First-principles data

Calculations on Y3AlO [Pm-3m] with DFT (LDA) yield an electronic density of states near the Fermi level (within about 0.4 eV) of 0.593 states/eV per atom.

Calculations on CaNb2O6 (calcium metaniobate) [No. 12] (+1% biaxial strain in the (001) plane) with DFT-HSE06 yield a calculated E_gap of 5.3 eV.

Calculations on Ca4NSbTe [No. 63] with r2SCAN+rVV10 yield a volume per atom of 26 Å3/atom.

With DFT-PBEsol, we obtain for In2CCl2 [P-3m1] a frequency of the lowest Γ-point optical mode (negative values denote imaginary frequencies) of 80.55 cm-1.

Calculations on Ca2PI [No. 166] with PET-OMAD-S (machine-learned potential) yield a bulk modulus of 34 GPa.

With DSH, we obtain for CaHgBr2 [No. 166] a calculated E_gap of 5.0 eV.

Calculations on smithsonite (zinc(II) carbonate) [No. 167] (-2% biaxial strain in the (11-20) plane) with DFT-r2SCAN yield a volume per atom of 9 Å3/atom. Measurements on unstrained ZnCO3 (R-3c) find a volume of 9.39 Å³/atom (diffraction).

With PET-MAD-S 1.6 (machine-learned potential), we obtain for ordered In0.5Ga0.5As0.75Sb0.25 [No. 38] an elastic Debye temperature θD of 255.9 K.

Calculations on ordered BaZr0.5Ti0.5O3 [No. 225] with RPA@r2SCAN yield a formation energy per atom of -3.5 eV/atom.

Calculations on Al5P3O3 [No. 25] with DFT-PBEsol yield an electron effective mass of 0.35 m0.

With PET-OMat-S (machine-learned potential), we obtain for La3AgN3 [P4/mmm] a frequency of the lowest Γ-point optical mode (negative values denote imaginary frequencies) of 80.64 cm-1.

With DFT-PBEsol, we obtain for CdCo2P2 [I4/mmm] (+0.75% biaxial strain in the (100) plane) a frequency of the lowest Γ-point optical mode (negative values denote imaginary frequencies) of 113.5 cm-1.

Calculations on Fe7CoN2 [No. 139] with PET-OMat-S (machine-learned potential) yield a frequency of the lowest Γ-point optical mode (negative values denote imaginary frequencies) of 89.20 cm-1.

With r2SCAN+D3(BJ), we obtain for CsCa4P2As [P4/mmm] a calculated E_gap of 0.9 eV.

Calculations on YZn3Cu2 [Cmmm] with DFT-HSE06 (remark: without LO-TO splitting) yield a highest-frequency Γ mode without LO–TO splitting of 241 cm-1.

With DFT-r2SCAN, we obtain for HgIn4P4Se [No. 160] an electron effective mass of 0.06 m0.

With DFT-PBEsol, we obtain for CsLi2TeBr [No. 107] a harmonic average of the effective mass of holes over crystal directions of 1.051 m0, a polycrystalline shear modulus in the Voigt-Reuss-Hill approximation of 8.44 GPa, a modulus of elasticity (Hill average) of 21.19 GPa, a second-order elastic constant C11 of 33.91 GPa and a second-order elastic constant C12 of 4.36 GPa.

Calculations on Pb2BiSbSe5 [No. 8] with DFT-PBEsol yield a frequency of the lowest Γ-point optical mode (negative values denote imaginary frequencies) of -42.54 cm-1.

Calculations on TaNb2Mo3Al2 [No. 5] with DFT-PBEsol yield a volume per atom of 16 Å3/atom.

With DFT-r2SCAN, we obtain for NiSc2O [No. 160] a formation energy per atom of -1.6 eV/atom.

Calculations on WRh [No. 123] with DFT-PBEsol yield an electronic density of states near the Fermi level (within about 0.2 eV) of 0.469 states/eV per atom, a mean Fermi speed of 7.648 10⁵ m/s, a polycrystalline shear modulus in the Voigt-Reuss-Hill approximation of 171.4 GPa, a modulus of elasticity (Hill average) of 436.9 GPa, a second-order elastic constant C11 of 653.0 GPa and a second-order elastic constant C12 of 104.4 GPa.

Calculations on CsCl-type LaIn [Pm-3m] with WC yield a volume per atom of 30 Å3/atom.

With SevenNet-0 (machine-learned potential), we obtain for Sc2ZnTiO6 [No. 148] a polycrystalline shear modulus in the Voigt-Reuss-Hill approximation of 60.70 GPa, a modulus of elasticity (Hill average) of 159.4 GPa, a second-order elastic constant C11 of 260.2 GPa, a second-order elastic constant C12 of 137.8 GPa, a second-order elastic constant C13 of 74.31 GPa and a second-order elastic constant C33 of 209.6 GPa.

With vdW-DF-cx, we obtain for Sr2YAgSe4 [P2/m] (at 4 GPa) a volume per atom of 25 Å3/atom.